r2SCAN predicts that the C_{Ge} defect (site 7 of 7) in SnSi6Ge7 (space group Cm) (1-in-21 replacement) has a substitution energy of 1.43 eV.
HSE06 predicts that the AlGaSc2N4(010) surface (space group C2/m) (d_slab = 4.6 Å) has a surface energy of 2.85 J/m2.
MACE-MPA-0+D3(BJ) (machine-learned potential) predicts that the neutral Ga_{Al} defect in AlGa2ScN4 (space group Amm2) (32-atom cell, chemical potentials of the pure elements) has a formation energy of 1.76 eV.
DD-r2SCANH gives Ga3InP2As2 (space group P-4m2) a computed widest gap near the Fermi level of 1.595 eV and a computed gap between filled and empty levels of 1.595 eV.
r2SCAN+D3(BJ) predicts that the Br_{Te} defect (next to 1 Mo and 2 Nb) in Mo3NbSe6Te2 (space group P1) (1-in-4 replacement) has a substitution energy of -1.28 eV.
PET-MAD-S 1.6 (machine-learned potential) predicts that a neutral Ag vacancy (site 3 of 3) in Ba2Ag4SnGe3 (space group P-4m2) (40-atom cell, from the pure elements) has a formation energy of 0.33 eV.
HSE06 gives a neutral Ta-on-W antisite (next to 3 Mo and 5 W) in TaW4Mo (space group P-3m1) (36-atom cell, from the pure elements) (remark: doubtful: it includes the strain energy of another functional's geometry) a formation energy of -0.42 eV.
HLE16 predicts that the (110) surface of In2GaAlSe6 (space group C2/c) (8.7 Å film) has a computed band gap of 1.75 eV.
r2SCAN predicts that the neutral F_{i} defect in In8PAs6Sb (space group Pmm2) (32-atom cell, chemical potentials of the pure elements) has a formation energy of -2.32 eV.
PBEsol predicts that the Li_{Ga} defect (site 1 of 3) in Ga4PtIr3Sr2 (space group P-4m2) (1-in-16 replacement) has a substitution energy of 1.15 eV.
SevenNet-0 (machine-learned potential) predicts that TiCuGe (space group I4/mmm) has a shear modulus (Hill average) of 28.62 GPa, a Young's modulus (Hill average) of 78.90 GPa, an elastic constant C11 of 146.3 GPa, an elastic constant C12 of 110.4 GPa, an elastic constant C13 of 75.55 GPa and an elastic constant C33 of 161.0 GPa.
PBEsol predicts that the Pb_{Ag} defect (site 1 of 5) in CuAg12Au3 (space group P4/mmm) (1-in-24 replacement) has a density of states within about 0.4 eV of the Fermi level of 0.301 states/eV per atom.
MEAM (force field) gives Pt8Mo (space group I4/mmm) an elastic constant C44 of 84.10 GPa, a Poisson's ratio (Hill average) of 0.390, a longitudinal speed of sound in a polycrystal of 4.295 km/s, a transverse speed of sound in a polycrystal of 1.821 km/s and an elastic Debye temperature of 248.9 K.
r2SCAN predicts that the neutral V_{Sr} defect in strontium nitride hydride (space group R-3m) (simulation box of 28 atoms) has a net spin moment of the cell of 2 μB and a largest spin moment on one atom of 0.595 μB.
r2SCAN gives the neutral V_{H} defect (site 3 of 5) in InNH5OF4 (space group P-1) (simulation box of 24 atoms) a computed widest gap near the Fermi level of 3.020 eV and a computed gap between filled and empty levels of 2.627 eV.
LDA gives the MnSrSb2(101) surface (space group P4/nmm) (d_slab = 12.2 Å) (remark: not the ground state) a work function of 3.91 eV.
HSE12s predicts that Mn substituting for Nb in NbAu2 (space group P6/mmm) (1 in 9) has a density of states within about 0.4 eV of the Fermi level of 0.311 states/eV per atom, a spin polarisation near the Fermi level of 6.30 % and a largest spin moment on one atom of 4.653 μB.
PBEsol predicts that the Zr_{Ta} defect (8-fold site) in MoTa (space group I4/mmm) (1-in-16 replacement) has a substitution energy of 0.58 eV.
PBEsol gives Ru3CuAg4Co4 (space group Cm) a net magnetic moment of 0.77 μB/atom.
r2SCAN+rVV10 predicts that the Cu_{Ni} defect (site 1 of 2) in Al4Ni3Rh (space group P4/mmm) (1-in-12 replacement) has a density of states within about 0.4 eV of the Fermi level of 0.436 states/eV per atom.
r2SCAN predicts that Ni8MoV (space group P4/m) has a bulk modulus of 243 GPa.
PBEsol predicts that SnCd2Pb2Se5 (space group C2/m) has a computed widest gap near the Fermi level of 0.261 eV and a computed gap between filled and empty levels of 0.261 eV.
HSE06 gives the Au_{Cu} defect in AlCuNiZr (space group F-43m) (1-in-8 replacement) a density of states within about 0.4 eV of the Fermi level of 0.324 states/eV per atom.
HSE06 predicts that the Cu4Ni5(001) surface (space group I4/mmm) (d_slab = 7.0 Å) (remark: doubtful: the cells may be in different spin or electronic states, so their differences needn't come from the stated change) has a work function of 4.29 eV.
HSE06 gives the neutral Li_{i} defect in GaIn6Sb7 (space group P1) (simulation box of 28 atoms) a computed widest gap near the Fermi level of 0.335 eV and a computed gap between filled and empty levels of 0.000 eV.
r2SCAN gives the W2La3N6(101) surface (space group I4/mmm) (d_slab = 11.7 Å) a mean distance to the nearest neighbour of 2.114 Å, a distance between the film's outermost nuclei of 11.35 Å and a shortest distance between two atoms of 1.804 Å.
TPSS gives Au substituting for Ru in Ru2IrCuAl2 (space group P4/mmm) (1 in 8) a density of states within about 0.4 eV of the Fermi level of 0.808 states/eV per atom.
HSE06 gives the AlInN2(100) surface (space group Pna2_1) (d_slab = 8.6 Å) an electron affinity of 3.76 eV.
r2SCAN+D4 gives an atomically thin sheet of bismuth telluride (space group R3m) (thickness of 2 layers) an electron affinity of 4.46 eV. Experiment gives Bi2Te3 (R-3m) an electron affinity of 5.2 eV.
SevenNet-l3i5 (machine-learned potential) predicts that the (100) surface of Ta2NbMo5 (space group I4/mmm) (4.5 Å film) has a surface energy of 2.20 J/m2.
PBEsol gives lanthanum ferrite (space group Pnma) a lattice constant a of 5.377 Å, a lattice constant b of 7.602 Å and a lattice constant c of 5.440 Å. Measurements on it find a = 5.56, b = 7.85, c = 5.56 Å (orthorhombic perovskite, 300 K, Pnma setting, neutron powder diffraction, on the paper's own axes).
HSE06 predicts that Ba2AgO2F (space group R-3m) has a volume of 22.8 Å³/atom.